DFT results

DD-r²SCANH gives GaIn<sub>2</sub>N<sub>3</sub> (space group P-3m1, #164) (under an applied pressure of 5 GPa) a theoretical minimum direct band gap of 1.948 eV.
GW (G0W0 from HSE06) gives tetragonal lead titanium oxide (+1% biaxial strain parallel to (110)) a theoretical minimum direct band gap of 4.273 eV.
evGW0@r²SCAN gives MgS (space group P42/mnm) a theoretical minimum direct band gap of 5.467 eV.
HSE06 gives ordered Ge<sub>0.5</sub>Si<sub>0.5</sub>O<sub>2</sub> (space group I4<sub>1</sub>md, #109) a theoretical minimum direct band gap of 5.290 eV.
HSE06 gives Au<sub>2</sub>Br<sub>4</sub>Cl<sub>2</sub>Hf (space group C2/m, #12) (fixed Tl<sub>2</sub>HfCl<sub>2</sub>Br<sub>4</sub> cell) a theoretical minimum direct band gap of 2.387 eV.
HSE06 predicts that distrontium stannate (space group P2<sub>1</sub>/m, #11) (under an applied pressure of 4 GPa) has a theoretical minimum direct band gap of 4.251 eV. As measured, Sr2SnO4 (Cmce) at ambient pressure has an optical gap of 4.6 eV (roughly, at an unstated temperature, by optical absorption).
HSE06 gives BiLi<sub>2</sub>PSr<sub>2</sub> (space group P-6m2, #187) a theoretical minimum direct band gap of 1.472 eV.
HSE06 predicts that Ba<sub>3</sub>CdN<sub>2</sub>O (space group P4/mmm, #123) (fixed Ba<sub>3</sub>CoN<sub>2</sub>O cell) has a theoretical minimum direct band gap of 0.948 eV.